Simulation summary

Calculations on CsVO2 (I-42d) with r2SCAN+U yield a net moment of 0.00 μB/atom.
Calculations on monoclinic YC7I2 (C2/m) with r2SCAN+rVV10 yield a net moment of 0.00 μB/atom.
With GGA-PBE, we obtain for tetragonal Eu2TiO3Br (P4/nmm) an energy of formation of -2.68 eV/atom.
Calculations on TaNi3 (I4/mmm) (no spin) with r2SCAN meta-GGA yield a volume of 12.0 Å³/atom. Measurements on TaNi3 (Pmmn) find a volume of 12.34 Å³/atom (diffraction).
Calculations on orthorhombic sulfuryl chloride (Fdd2) with r2SCAN+rVV10 yield a computed band gap of 4.32 eV.
With r2SCAN meta-GGA, we obtain for hexagonal Ti5As3 (P6_3/mcm) a volume of 15.9 Å³/atom.
Calculations on tetragonal FeCo3 (P4/mmm) with r2SCAN meta-GGA yield a density of 8.63 g/cm³, an energy above competing phases of 15 meV/atom, a cohesive energy of 4.81 eV/atom and a states at Fermi level of 0.85 per eV per atom.
With r2SCAN meta-GGA, we obtain for TaRu3 (Fm-3m) a largest atomic moment of 1.87 μB, a magnetisation of 0.75 T, a size of the spin polarisation at Fermi level of 9 % and a lead of parallel spins over the best other order of 94 meV per magnetic atom.
Calculations on O'3-sodium nickel oxide with r2SCAN+U yield a density of 4.80 g/cm³. In the lab, it shows a density of 4.72 g/cm³ (monoclinic low-temperature form).
With the learned potential PET-OMATPES, at its own relaxed structure and not DFT's, we obtain for monoclinic NaNi2P2 (C2/m) a volume, as a learned potential alone relaxes it of 16.19 Å³ per atom, a formation energy, as a learned potential alone relaxes it of -0.502 eV per atom and an energy above rivals, as a learned potential alone relaxes it of 54 meV per atom.
Calculations on Na2PdS2 (Cmc21) with r2SCAN+rVV10 yield a density of 3.67 g/cm³, an energy above competing phases of -36 meV/atom and a cohesive energy of 3.56 eV/atom.
Calculations on LuIrBe (I41md) with r2SCAN meta-GGA yield a volume of 16.7 Å³/atom.